Within MACE-MPA-0 (machine-learned potential), trigonal CoCu₅ [P3̄m1] is found to have a volume of 11.8 Å³/atom. In experiments on unstrained ClO4Rb (F-43m), the volume is 18.65 Å³/atom (diffraction). cubic ClO₄Rb [F4̄3m] (-1.2% (001) biaxial strain) was studied in PET-OMAD-S (machine-learned potential), where its volume equals 18.4 Å³/atom. rhombohedral graphite (C) [R3̄m] was studied in rev-vdW-DF2, where its lowest optical phonon at the zone centre (negative if imaginary) equals 852.6 cm⁻¹. Within PW91, cubic Co₄CrTi [F4̄3m] is found to have a density of states within about 0.2 eV of the Fermi level of 1.343 states/eV per atom, a spin polarisation near the Fermi level of -24.95 % and a largest spin moment on one atom of 2.797 μB. As measured, OSr (Fm-3m) has a volume of 14.99 Å³/atom (diffraction). Within MACE-MPA-0 (machine-learned potential), rock-salt OSr [Fm3̄m] is found to have a volume of 17.6 Å³/atom. Within PBEsol+D3, anti-Ruddlesden–Popper Ba4As2O [I4/mmm] (+2.4% biaxial strain in the (100) plane) is found to have a volume of 32.9 Å³/atom. Within PET-MAD-S 1.6 (machine-learned potential), rhombohedral CNbW [R3m] is found to have a lowest optical phonon at the zone centre (negative if imaginary) of 142.6 cm⁻¹. trigonal LaLuO₃ [P3m1] (-1.2% (0001) biaxial strain) was studied in DFT-PBE, where its lattice constant a equals 3.719 Å, its lattice constant c equals 6.074 Å, its density equals 8.260 g/cm³, its mean distance to the nearest neighbour equals 2.278 Å, its shortest distance from La to its first shell of neighbours equals 2.333 Å and its longest distance from La to its first shell of neighbours equals 2.712 Å. Within DFT-PBEsol, orthorhombic C₂SiTa [Pmm2] (remark: doubtful) is found to have a mean Fermi velocity of 3.696 10⁵ m/s. Within GFN1-xTB (tight binding), orthorhombic S₆Se₂TiW₃ [Imm2] is found to have a density of states within about 0.4 eV of the Fermi level of 0.441 states/eV per atom. Experimentally, VZn3 (Pm-3m) has a volume of 14.24 Å³/atom (diffraction). Within SevenNet-0 (machine-learned potential), cubic VZn₃ [Pm3̄m] is found to have a volume of 14.1 Å³/atom. Within revPBE, IrNi3Ge2Si2 [Pm] (+3% biaxial strain in the (001) plane, other dimensions held) is found to have a density of states within about 0.2 eV of the Fermi level of 0.329 states/eV per atom, an energy relative to the unstrained cell of 24.80 meV/atom and a mean in-plane stress, positive in tension of 9.003 GPa. monoclinic Ge₃O₈Si [P2] (+3% uniaxial deformation along [100]) was studied in CHGNet 0.3.0 (machine-learned potential), where its energy relative to the unstrained cell equals 5.935 meV/atom and its uniaxial stress, positive in tension equals 6.978 GPa. trigonal CdS₂SeZn₂ [P3m1] was studied in PET-OMat-S+D3(BJ) (machine-learned potential), where its volume equals 22.3 Å³/atom. pyrite-type PtBi2 [Pa-3] was studied in DFT (r2SCAN), where its density of states within about 0.4 eV of the Fermi level equals 0.329 states/eV per atom. Within DFT (r2SCAN), orthorhombic GaIn₂N₄Y [Pmm2] (remark: doubtful) is found to have a density of states within about 0.2 eV of the Fermi level of 0.025 states/eV per atom. tetragonal Al₂NbNi₉ [P4/mmm] (+0.75% uniaxial deformation along [100]) was studied in WC (remark: doubtful), where its density of states within about 0.4 eV of the Fermi level equals 0.502 states/eV per atom. CSi7 [R3] (-1% uniaxial strain along [11-20]) was studied in DFT-PBEsol, where its volume equals 15.5 Å³/atom. hexagonal AuC₆ [P6/mmm] was studied in GFN1-xTB (tight binding) (remark: doubtful: it relaxed to a cell whose proportions differ from the given one's by over 8%), where its theoretical band gap equals 0.00 eV. A two-dimensional structure of NbSe₂ (uniaxial ε = +1% along the shortest lattice translation) was studied in DFT-PBEsol, where its density of states within about 0.2 eV of the Fermi level equals 0.870 states/eV per atom, its energy relative to the unstrained cell equals 0.660 meV/atom and its uniaxial stress, positive in tension equals 0.773 N/m. Within HSE03, a sheet of SnAsSe3 (+4.8% uniaxial strain in its plane, at right angles to a shortest lattice vector) (remark: doubtful: the k-points may have missed a band edge, or a crossing of bands) is found to have a theoretical band gap of 1.01 eV. monoclinic Mo₄S₃Te₅ [Pm] was studied in PET-OMAD-S+D3(BJ) (machine-learned potential), where its shear modulus (Hill average) equals 42.44 GPa, its Young's modulus (Hill average) equals 105.2 GPa and its Poisson's ratio (Hill average) equals 0.239. orthorhombic HfO₄S₄V₃ [Cmmm] (lattice parameters set to HfW₃S₄O₄ values) was studied in DFT (r2SCAN), where its magnetic moment equals 0.27 μB/atom. trigonal Al₃As₂P [P3m1] was studied in PET-MAD-S 1.6 (machine-learned potential), where its elastic constant C44 equals 36.78 GPa.